DFT results

With r2SCAN+rVV10, we obtain for Ba<sub>3</sub>ONBr (space group P3m1, trigonal) a cell volume per atom of 26.2 Å^3/atom.
Calculations on CrHgO<sub>4</sub> (space group C2/c, monoclinic) with r2SCAN+rVV10 yield a total magnetic moment per atom of 0.00 Bohr magnetons per atom.
With r2SCAN, we obtain for Zr<sub>3</sub>O<sub>4</sub>F<sub>4</sub> (space group Cmmm, orthorhombic) a total magnetic moment per atom of 0.00 Bohr magnetons per atom.
With r2SCAN+rVV10, we obtain for Be<sub>3</sub>ZnI<sub>4</sub>Br<sub>4</sub> (space group C2, monoclinic) a conduction-band effective mass of 1.66 mₑ.
Calculations on Al<sub>8</sub>Ag<sub>3</sub>Cu (space group P4/mmm, tetragonal) with r2SCAN+rVV10 yield a total magnetic moment per atom of 0.00 Bohr magnetons per atom.
With r2SCAN+rVV10, we obtain for CaIr2P2 (space group P3221) a total magnetic moment per atom of 0.00 Bohr magnetons per atom.
With r2SCAN, we obtain for Tl₂ZrSnS₄ (space group C2/c) a highest hole effective mass in any crystal direction of 3.65 mₑ, an energy separation between the highest and second-highest valence bands at the VBM k-point of 0.21 eV, a minimum energy separation to the next conduction band for states near the CBM of 0.49 eV, a smallest energy separation to the next band among states near the valence band maximum of 0.02 eV and an average effective mass of the heavier carrier of 0.85 mₑ.
Calculations on PdSBr2 (space group P-1) with a calculation of effective masses (r2SCAN on HSE06+D3's structure, without spin-orbit coupling) yield a m<sub>h</sub>* along the lightest direction of 0.57 mₑ, a highest hole effective mass in any crystal direction of 7.00 mₑ, an energy separation between the highest and second-highest valence bands at the VBM k-point of 0.26 eV, a minimum energy separation to the next conduction band for states near the CBM of 0.04 eV, a smallest energy separation to the next band among states near the valence band maximum of 0.01 eV and a maximum electron or hole effective mass over all directions (r2SCAN) of 8.15 mₑ.
Calculations on NaNbTe₂ (space group P6₃/mmc) with an independent-particle absorption spectrum (r2SCAN+rVV10, shifted to G0W0's gap) yield a computed absorption onset offset E<sub>onset</sub> − E<sub>g</sub> of 0.38 eV.
With PET-OMAD, quasi-harmonic to first order, on a structure that the potential relaxed and DFT didn't, we obtain for Y5Ge3 (space group P63/mcm) an axial thermal expansivity (1/c)(dc/dT) at 300 K from an ML potential of 10.8 ×10⁻⁶ K⁻¹.
Measurements on Cs2PtCl6 (Fm-3m) find an optical gap of 2.16 eV (powder). Calculations on vacancy-ordered double perovskite Cs2PtCl6 (space group Fm-3m) with HSE06 yield a computed E<sub>g</sub>^dir of 3.31 eV.
Measurements on MoO2 (P21/c) find a volume of 10.83 Å³/atom (diffraction). Calculations on monoclinic MoO<sub>2</sub> with r2SCAN yield a cell volume per atom of 10.9 Å^3/atom.
Calculations on AgNO<sub>3</sub>·H<sub>2</sub>O (space group C2, monoclinic) with r2SCAN yield a calculated density of 3.50 g/cm³, a decomposition energy (negative if stable) of 15 meV atom⁻¹ and a cohesive energy (E<sub>coh</sub>) of 3.53 eV per atom.
With r2SCAN+rVV10, we obtain for InMg<sub>2</sub>KP (space group P4/nmm, tetragonal) a width of the spectral range with hyperbolic behavior of 0.57 eV, a CIELAB chroma of 1, a L* of 73, a redness (a*) of -1, a b* of 0.00 and a lowest plasma energy ħω_p over all polarisations of 0.58 eV.
With PBEsol, we obtain for Rh<sub>3</sub>Ca<sub>2</sub>P (space group R-3m, rhombohedral) an ω<sub>ln</sub> of 15.7 meV, a clean-limit London penetration depth of 62 nm, a ξ<sub>0</sub> (clean limit) of 248 nm, a superconducting gap anisotropy on the Fermi surface of 83 % and a λ<sub>ep</sub>⟨(ħω)²⟩ of 181 meV².
Calculations on Li2LuSbS4 (space group C2) with HSE06 yield a total magnetic moment per atom of 0.00 Bohr magnetons per atom.